Calculated properties

## MgZnO₂ (R3̄m), -2.25% uniaxial deformation along [0001], cell otherwise fixed
HSE06@PBE results
theoretical Eg (direct): 5.070 eV
lab value: MgZnO2 (alloy, P63mc): band gap = 4.5 eV (film)

## MgZn₂O₃ (Cmc2₁), Cmc21 chemical order, 33% hetero-pairs
HSE06@PBE results
theoretical Eg (direct): 3.204 eV
lab value: MgZn2O3 (alloy, P63mc): band gap = 3.99 eV (film, optical transmission)

## AlGa3O6 (R3)
HSE06@PBE results
theoretical Eg (direct): 4.803 eV
lab value: Al0.5Ga1.5O3 (alloy, monoclinic beta, C2/m): band gap = 5.15 eV (film, XPS energy loss onset)

## SrCa₃F₈ (Pm3̄m)
HSE06@PBE results
theoretical Eg (direct): 9.321 eV

## WMo3S8 (Pmm2)
HSE06@PBE results
theoretical Eg (direct): 1.911 eV

## TaNbN₂ (Imm2)
GGA-PBE results
theoretical Eg (direct): 0.652 eV

## TiOF2 (P4/mmm), at 1.5 GPa
GW (G0W0@LDA) results
theoretical Eg (direct): 4.219 eV

## fluorite-type PbF₂, +4.5% [110]/[001] shear strain
GW (G0W0@PBE) results
theoretical Eg (direct): 6.506 eV
lab value: unstrained PbF2 (cubic, Fm-3m): band gap = 5.0 eV

## B₆N₅P (R32), at a pressure of 4 GPa
HSE06@PBE results
theoretical Eg (direct): 2.712 eV

## SnO2 (Fd-3m)
GGA-PBE results
theoretical Eg (direct): 1.383 eV
lab value: SnO2 (tetragonal, P42/mnm): band gap = 3.6 eV

## Ag₂TaNbO₆ (R3̄), +2% uniaxial deformation along [0001]
optB88-vdW results
theoretical Eg (direct): 1.438 eV

## PbSi₂N₄ (Cc), using the GeSi₂N₄ cell parameters
GLLB-SC results
theoretical Eg (direct): 3.070 eV

## Cd₂HgZn₃S₆ (P3m1), using the Mg₂HgZn₃S₆ cell parameters
HSE06@PBE results
theoretical Eg (direct): 1.929 eV

## WMoSe₄ (P6̄m2)
HSE06@PBE results
theoretical Eg (direct): 1.873 eV
lab value: WMoSe4 (alloy, P63/mmc): smallest direct gap = 1.56 eV (optical absorption at room temperature)

## ZnGeN₂ (R3m)
B3LYP results
theoretical Eg (direct): 0.991 eV
lab value: ZnGeN2 (Pna21): band gap = 3.2 eV

## cubic perovskite PbSnO₃
GW (G0W0@PBE) results
theoretical Eg (direct): 3.314 eV
lab value: PbSnO3 (Fd-3m): band gap = 2.8 eV (powder, UV-vis diffuse reflectance)